First-principles data

compound; symmetry; case; method; remark; cell volume per atom [Å³ per atom]; expt.
ZrVSb; I4/mmm; -; HSE06 hybrid DFT; -; 19.2; -
Au2Cu3; C2/m; -; EAM (force field); -; 14.0; -
YCu2As2; P-3m1; -; MACE-MPA-0 (machine-learned potential); -; 18.8; -
RbCrSe2O8; P-3; -; PET-OMat-S (machine-learned potential); -; 16.4; -
V2Sn3S2Se8; P3m1; -; r2SCAN+rVV10; -; 23.5; -
antimony(III) sulfide; R-3c; at 0.5 gigapascals; HSE06 hybrid DFT; -; 28.1; Sb2S3 (Pnma) at ambient pressure: volume 24.25 Å³/atom (diffraction)
Zr2CoGe2; C2/m; at 10 gigapascals; MACE-MPA-0 (machine-learned potential); -; 16.0; -
Ag2TeI6; R-3; -; PET-MAD-S 1.6+D3(BJ) (machine-learned potential); -; 35.3; -
C14H12O8S4; P-1; uniaxial strain ε = +0.5% along [001]; rVV10; doubtful: the cell isn't fully relaxed; 11.0; unstrained C14H12O8S4 (P-1): volume 11.43 Å³/atom (100 K, diffraction)
C6H4S4; P21/c; at 4.5 GPa; HSE06+D3(BJ); -; 11.1; C6H4S4 (P21/c) at ambient pressure: volume 13.96 Å³/atom (150 K, diffraction)
C4F6; R-3m; +2% equibiaxial strain in (0001); r2SCAN+D3(BJ); -; 14.2; -
NpAlGa; P6/mmm; +2.4% equibiaxial strain in (0001); PET-OMat-S (machine-learned potential); -; 19.6; -
TiRu4In; F-43m; -; HSE06 hybrid DFT; -; 15.3; -
Fe5CoPd2Ni2; P4/mmm; +1% equibiaxial strain in (001); DFT (PBEsol); -; 11.9; -
Mn4GaGe3; R3; +2.4% equibiaxial strain in (10-10); MACE-MPA-0 (machine-learned potential); -; 14.1; -
Nb3TeCl7; P3m1; -; rev-vdW-DF2; -; 24.3; -
Zr3AlC; Pm-3m; -1% biaxial strain in the (001) plane; DFT (PBEsol); -; 17.7; -
Cu3Au-type Pt3Sn; -; uniaxial strain ε = -2% along [111]; HSE06 hybrid DFT; -; 16.1; unstrained Pt3Sn (Pm-3m): volume 16.00 Å³/atom (diffraction)
BeHgGe2P4; C2; -; HSE06 hybrid DFT; -; 19.7; -
La2FeIr4Pb3; P-4m2; -; HSE06 hybrid DFT; -; 22.0; -
PbSi5Ge6; P3m1; at 1 GPa; HSE06 hybrid DFT; -; 22.5; -
Ti4ZnCd; Pmmn; -; HISS; -; 17.1; -
HgZn4Se2Te3; R3m; -; SevenNet-0 (machine-learned potential); -; 28.3; -
MnO4; P2/m; ferromagnetic (010) planes stacked antiferromagnetically; rev-vdW-DF2; -; 10.4; -
LaScP2; R-3m; -; OFR2; -; 22.5; -
Ir4BSi; C2/m; -; HSE06 hybrid DFT; -; 13.5; -
VMn2GaO6; R3; -0.8% biaxial strain in the (0001) plane; MACE-MPA-0 (machine-learned potential); -; 10.7; -
Hf4CoNi3Si4; Pmm2; -; PET-OMat-S (machine-learned potential); -; 16.4; -
In5Ga3As8; Pmm2; -; DFT (PBEsol); -; 26.1; -
hcp palladium; -; -; PET-OMat-S (machine-learned potential); -; 15.4; Pd (Fm-3m): volume 14.75 Å³/atom (diffraction)
AsOF; Cc; +1% equibiaxial strain in (100); rVV10; -; 16.7; -
C10H10Cl2HgN6O2; P-1; -; HSE06+D3; -; 11.3; volume 11.54 Å³/atom (298 K, diffraction)